Calculated properties

NaBiSe2 (R-3m, No. 166) was studied in r2SCAN+rVV10, where its average volume per atom equals 26 A^3/atom.
Rh3Cu2Sb (P-3m1) was studied in r2SCAN+rVV10, where its average volume per atom equals 14 A^3/atom.
Within r2SCAN, Nb6PtCu (Pm-3) is found to have an average volume per atom of 17 A^3/atom.
Within r2SCAN, Fe7Ga (Im-3m) is found to have an average volume per atom of 12 A^3/atom.
Within r2SCAN+rVV10, Ba8V2ON8 (P-1, No. 2) (spin polarization neglected) is found to have an average volume per atom of 20 A^3/atom.
Experiment gives HfPd3 (P63/mmc) a volume of 15.57 Å³/atom (diffraction). Within r2SCAN, Ni3Ti-type HfPd3 is found to have an average volume per atom of 16 A^3/atom.
Tc6Co5Ga (Pmma, No. 51) was studied in r2SCAN, where its average volume per atom equals 13 A^3/atom.
rhombohedral Tm2(CN2)3 was studied in r2SCAN+rVV10, where its average volume per atom equals 15 A^3/atom.